crystal  symmetry  system  experimental value  theory  calculated band gap [eV]
AlHfBi  P4/nmm, tetragonal  -  -  PBEsol  0.00
Na₂HfF₆  P3̄1m, trigonal  -  -  LDA  7.17
ScVO₄  P2/c, monoclinic  uniaxially strained by -0.8% along [010]  unstrained ScVO4 (I41/amd): optical gap 3.49 eV (77 K, lowest band of the luminescence excitation spectrum)  PBEsol  1.84
NaSe  P1̄, triclinic  -  -  GW (G0W0@HSE06)  3.20
InTaF₆  R3̄m, rhombohedral  -  -  LDA  3.04
Mg₂ZrCu  P4/mmm, tetragonal  -  -  r2SCAN  0.00
HgGa4P4Se  R3m  +1.5% biaxial strain in the (0001) plane, other dimensions held  -  HSE06  1.52
HP-Bi₂O₃  -  under biaxial strain of -1.6% in the (101̄0) plane  unstrained Bi2O3 (phase not stated): band gap 2.8 eV (300 K, direct)  LDA  1.34
BaMgS₂O₈  P3̄m1, trigonal  -  -  HSE06  7.66
InAlB₂P₄  Pmm2, orthorhombic  P = 2.5 GPa  -  GW (G0W0@HSE06)  1.11
TaRu₃Si₂  P4/mmm, tetragonal  -  -  LDA (VWN)  0.00
Pt₂CoIn  P4/mmm, tetragonal  -  -  HSE06  0.00